Simulation summary

Pt4 Tm3 Y2 in P2₁/c by DFT-r2SCAN (remark: 4f moments left out) -> magnetic moment per atom 0.0 μB per atom
Rh1 Sc1 Si2 in Pnma, (112) surface by DFT-r2SCAN -> electron work function 4.3 eV
B1 Co4 Y1 in P6/mmm by revTPSS -> magnetic moment per atom 0.6 μB per atom [expt.: saturation moment per atom = 0.47 μB (4.2 K, magnetization isotherms up to 9 T)]
CaPtGa in Pnma, (101) surface by DFT-r2SCAN -> energy of hydrogen adsorption with the regularized-restored SCAN (r²SCAN) functional -0.41 eV, energy of sulfur adsorption with the regularized-restored SCAN (r²SCAN) functional -2.15 eV, difference in adsorption energies (H minus S) at the r²SCAN level 1.74 eV
Er2ZnGe3 in Pnma by DFT-r2SCAN -> calculated density 8.45 g/cc, decomposition energy (negative if stable) 2 meV atom⁻¹, N(E_F) 0.17 per eV per atom
K2 Se3 Sn1 in P2₁/c by DFT-HSE06 -> computed minimum direct energy gap 2.54 eV, computed SOC-corrected band gap 2.48 eV
C3 Mo2 Pr2 in P2₁/c by DFT-r2SCAN -> shear modulus 65 GPa, Young's modulus 171 GPa
Cl1 F4 N1 O1 in I4cm by r2SCAN+rVV10 -> calculated density 2.45 g/cc, decomposition energy (negative if stable) -35 meV atom⁻¹, cohesive energy (E_coh) 2.43 eV atom⁻¹